{"formula": "alpha-Nb2C", "sg": "Pnma", "xc": "LAK", "mean atomic volume [A^3/atom]": 14.4}
{"formula": "U3Si", "sg": "I4/mcm", "xc": "vdW-DF2", "lattice parameter a [angstrom]": 6.293, "unit-cell edge length c [angstrom]": 8.897, "observed": "a = 6.03, c = 8.696 Å (δ, tetragonal)"}
{"formula": "orthorhombic GeS", "sg": "Pnma", "xc": "r2SCANh", "mean atomic volume [A^3/atom]": 22.2, "observed": "volume 20.48 Å³/atom (diffraction)"}
{"formula": "matlockite-type PbBrF", "xc": "r2SCAN+rVV10", "cohesion energy [eV per atom]": 3.71}
{"formula": "B1 NaBr", "xc": "HSEsol", "bulk elastic modulus [GPa]": 22, "observed": "bulk modulus 20 GPa (NaCl type, mean cation polyhedral modulus, equals crystal's by symmetry)"}
{"formula": "Ni3S4", "sg": "Fd-3m", "xc": "r2SCAN+D3", "remark": "D3 may have made this false", "lattice parameter a [angstrom]": 9.371, "observed": "a = 9.48 Å"}
{"formula": "B11 TiAg", "xc": "BEEF-vdW", "mean atomic volume [A^3/atom]": 17.9, "observed": "TiAg (P4/mmm): volume 17.17 Å³/atom (diffraction)"}
{"formula": "CsTmCdTe3", "sg": "Cmcm", "xc": "HSE06", "lattice parameter a [angstrom]": 4.496, "b [angstrom]": 17.239, "unit-cell edge length c [angstrom]": 11.763, "observed": "a = 4.457, b = 16.824, c = 11.696 Å (293 K, diffraction, on the paper's own axes)"}
{"formula": "Fe2SiO4", "sg": "Pnma", "xc": "vdW-DF-cx", "spin moment of iron [μ_B]": 3.37, "observed": "ordered moment 4 μB (for Fe, 4.2 K, Fe II site)"}
{"formula": "Zn2Mo3O8", "sg": "P6_3mc", "xc": "LDA", "calculated direct band gap [eV]": 1.70, "observed": "smallest direct gap 1.9 eV (single crystal, photoelectrochemical photocurrent spectrum)"}
{"formula": "Sr2(VO)3(SeO3)5", "sg": "Pnma", "xc": "RPBE", "remark": "it relaxed far from the starting structure; in its own antiferromagnetic order", "total magnetic moment per atom [μB/atom]": 0.00}
{"formula": "ZnO", "xc": "vdW-DF3-opt2", "remark": "without LO-TO splitting", "highest optical phonon frequency at Γ [cm^-1]": 525, "observed": "highest zone-centre phonon 552 cm⁻¹ (the silent B1 mode, at 10 K, by inelastic neutron scattering, on a single crystal)"}
{"formula": "CaZn2N2", "sg": "P-3m1", "case": "r2SCAN-optimized structure", "xc": "CAM-B3LYP", "calculated direct band gap [eV]": 4.79, "observed": "band gap 1.8 eV (trigonal P-3m1, powder, 300 K, diffuse reflectance)"}
{"formula": "LaCoGe3", "sg": "I4mm", "xc": "r2SCAN", "formation enthalpy [eV per atom]": -0.57}
{"formula": "NaYbS2", "sg": "R-3m", "xc": "r2SCAN", "remark": "in a magnetic state that probably isn't this functional's lowest, since another run in it finds one of lower formation energy", "mean atomic volume [A^3/atom]": 22.4, "observed": "volume 21.68 Å³/atom (293 K, diffraction)"}
{"formula": "BaMnO3", "sg": "P6_3mc", "xc": "revPBE", "NAC-corrected ω_max at Γ [cm^-1]": 639}
{"formula": "β-brass (CuZn)", "sg": "Pm-3m", "xc": "B3LYP", "lattice parameter a [angstrom]": 3.009, "observed": "a = 2.94 Å (β', B2, phase below 450 °C)"}
{"formula": "CaCu5-type LaNi5", "xc": "HSE06", "mean atomic volume [A^3/atom]": 14.7, "observed": "volume 14.42 Å³/atom (diffraction)"}
{"formula": "monoclinic CuO", "sg": "C2/c", "xc": "PBE+D3", "formation enthalpy [eV per atom]": -0.53, "observed": "formation enthalpy -157.3 kJ/mol (tenorite, 298 K)"}
{"formula": "orthorhombic Bi2WO6", "sg": "Pca2_1", "xc": "rVV10", "lattice parameter a [angstrom]": 5.538, "b [angstrom]": 16.717, "unit-cell edge length c [angstrom]": 5.537, "observed": "a = 5.441, b = 16.44, c = 5.47 Å (298 K, powder XRD, on the paper's own axes)"}
{"formula": "monoclinic NiP2", "sg": "C2/c", "xc": "vdW-DF3-opt2", "lattice parameter a [angstrom]": 6.404, "b [angstrom]": 5.606, "unit-cell edge length c [angstrom]": 5.617, "unit-cell angle β [deg]": 119.59, "observed": "a = 6.374, b = 5.616, c = 5.629 Å (single crystal, 100 K, single-crystal X-ray diffraction, on the paper's own axes)"}
{"formula": "RbCu2VS4", "sg": "Ama2", "xc": "RPBE", "mean atomic volume [A^3/atom]": 26.0, "observed": "volume 22.71 Å³/atom (293 K, diffraction)"}
{"formula": "BaMnF4", "sg": "Cmc2_1", "xc": "vdW-DF-cx", "formation enthalpy [eV per atom]": -3.17}
{"formula": "orthorhombic K3SbS4", "xc": "revPBE+D3", "NAC-corrected ω_max at Γ [cm^-1]": 375}